With PET-MAD-S 1.6 (machine-learned potential), we obtain for Li2Pd (space group P6/mmm) (remark: without LO-TO splitting) a highest optical phonon frequency at Γ of 476 cm^-1. Calculations on ZnO (space group P42/mnm) with PBE+D3 yield a calculated band-gap energy of 0.76 eV. When ZnO (hexagonal) is measured, the band gap is 3.3 eV (4 K, direct). With DFT-LDA, we obtain for Cd2PbSSe2 (space group I-4m2) (on the lattice of Cd2HgSSe2) a CBM effective mass of 0.25 mₑ. Calculations on Sr₂ZrTiO₆ (space group P4mm) with r²SCAN+rVV10 yield a formation enthalpy of -3.55 eV/atom. With DFT-LDA, we obtain for B1 InSb (biaxially strained by +1.5% in the (001) plane, cell otherwise fixed) an electronic density of states near the Fermi level (within about 0.2 eV) of 0.610 states/eV per atom, a Fermi-surface average of vF of 10.27 10⁵ m/s, a strain energy per atom of 4.306 meV per atom and an average in-plane stress (tensile positive) of 2.072 GPa. With RPBE, we obtain for anatase TiO2 (space group I41/amd) (-0.5% biaxial strain in the (110) plane) a CBM effective mass of 0.61 mₑ. In experiments on unstrained TiO2 (anatase, I41/amd), the electron mass is 1 m_e (single crystal). Calculations on CuPt-ordered InP₀.₅As₀.₅ (under uniaxial strain of -1% in the [0001] direction) with DFT (r2SCAN) yield an average volume per atom of 26.9 A^3/atom. With PET-OMat-S (machine-learned potential), we obtain for Hf₄InAlC₂ (space group P-6m2) a single-crystal elastic constant C44 of 82.82 GPa. With rigid-ion Morse (force field), we obtain for Cu₂ZnSnO₄ (space group P-3m1) (-1.5% equibiaxial strain in (0001)) a strain energy per atom of 4.349 meV per atom and an average in-plane stress (tensile positive) of -3.631 GPa. Calculations on ordered Hf₀.₂₅Zr₀.₇₅Si (space group Pm) with DFT (PBEsol) yield an a of 5.260 Å, a unit-cell parameter b of 3.767 Å, a unit-cell edge length c of 6.915 Å, a calculated density of 6.840 g/cm^3, a ⟨dNN⟩ of 2.582 Å and a conventional unit-cell parameter β of 90.09 degrees. With SevenNet-0 (machine-learned potential), we obtain for B2 NiGa (space group Pm-3m) an average volume per atom of 12.4 A^3/atom. In the lab, it shows a volume of 12.09 Å³/atom (diffraction). With DFT (r2SCAN), we obtain for a nanosheet of TaSnS₃Se a calculated band-gap energy of 0.00 eV. Calculations on NbTiSe₂Te₂ (space group P3m1) with r²SCAN+rVV10 yield an electronic density of states near the Fermi level (within about 0.2 eV) of 0.563 states/eV per atom. With DFT (PBEsol), we obtain for Pd₅RuGe₃ (space group Amm2) a formation enthalpy of -0.45 eV/atom. With DFT (PBE), we obtain for Nd2S2Te (space group P-3m1) a maximum local spin moment of 2.902 Bohr magnetons. With PBE+U, we obtain for Ni2BiGaO5 (space group Cmcm) an average volume per atom of 13.2 A^3/atom. Calculations on NbAsP (space group Cm) (-0.75% uniaxial strain along [010]) with SevenNet-0 (machine-learned potential) yield an average volume per atom of 17.6 A^3/atom. With rev-vdW-DF2, we obtain for MnTiO₂Br₂ (space group Pmm2) (under uniaxial strain of +1% in the [100] direction) a magnetization M of 0.83 μB per atom. With SCAN, we obtain for Sn₃PtTe₈ (space group P-3m1) an electronic density of states near the Fermi level (within about 0.4 eV) of 0.526 states/eV per atom. With PBE+D3(BJ), we obtain for TaSnS₄ (space group P2/m) a formation enthalpy of -0.78 eV/atom. Calculations on ZnGeAs₂ (space group P-4m2) with r²SCAN+D3(BJ) yield a calculated band-gap energy of 0.00 eV. Experimentally, ZnGeAs2 (chalcopyrite, I-42d) has a band gap of 1.15 eV (at Γ). Calculations on Ca₂BiBr (space group P-6m2) with DFT (PBE) yield a harmonic mean of the directional hole effective masses of 0.199 mₑ. With PET-OMat-S (machine-learned potential), we obtain for alpha-Si₃N₄ (biaxially strained by -3% in the (0001) plane, cell otherwise fixed) a strain energy per atom of 33.47 meV per atom and an average in-plane stress (tensile positive) of -17.62 GPa. With PBEsol+D3(BJ), we obtain for MgI2 (space group R-3m) (+1.5% biaxial strain in the (0001) plane) a calculated lowest direct band-gap energy E_dir of 3.433 eV. Calculations on TaMo (space group Cmmm) with DFT (r2SCAN) (remark: doubtful: it includes the strain energy of another functional's geometry) yield a formation enthalpy of -0.10 eV/atom. With PET-OMAD-S (machine-learned potential), we obtain for HgSe (space group P3₂21) an average volume per atom of 25.3 A^3/atom. As measured, HgSe (F-43m) has a volume of 27.98 Å³/atom (diffraction). Calculations on Sb₃AsSe₃ (space group R3m) (under uniaxial strain of +2.4% in the [1-100] direction) with DFT-LDA yield an average volume per atom of 28.2 A^3/atom. With DFT (PBEsol), we obtain for MgGa₃ (space group Pm-3m) a bulk elastic modulus of 58 GPa. With DFT (PBEsol), we obtain for B2 CsCl (+0.5% equibiaxial strain in (111)) a strain energy per atom of 0.168 meV per atom and an average in-plane stress (tensile positive) of 0.162 GPa. Calculations on gamma-CuI with DFT (PBEsol) yield a G_Hill of 16.99 GPa, an E_VRH of 45.63 GPa, a single-crystal elastic constant C11 of 61.24 GPa, a single-crystal elastic constant C12 of 42.08 GPa and a single-crystal elastic constant C44 of 24.92 GPa. Experiment gives it a C11 of 45.1 GPa (sphalerite), a C12 of 30.7 GPa (sphalerite) and a C44 of 18.2 GPa (sphalerite). Calculations on fluorite-type NiSi₂ (under +1.8% shear between [001] and [110]) with DFT-LDA yield an electronic density of states near the Fermi level (within about 0.2 eV) of 0.296 states/eV per atom and a Fermi-surface average of vF of 6.646 10⁵ m/s. With DFT (PBEsol), we obtain for a nanosheet of GeSc₂SeTe₃ (remark: doubtful) an ionization potential of 4.79 eV.